DFT results

compound & case & measured & theory & remark & result \\
\hline
GaP & (110) face, 5.8 Å film & surface energy 1.5 J/m² (single crystal, (110) face, indentation bend fracture) & PBE & doubtful: it includes the strain energy of another functional's geometry & surface energy per unit area 0.82 J/m2 \\
CsNiCl3-type CsCdBr$_{3}$ & - & CsCdBr3 (P63mc): volume 34.87 Å³/atom (293 K, diffraction) & PET-MAD-S 1.6 (machine-learned potential) & - & volume 35.1 Å3/atom \\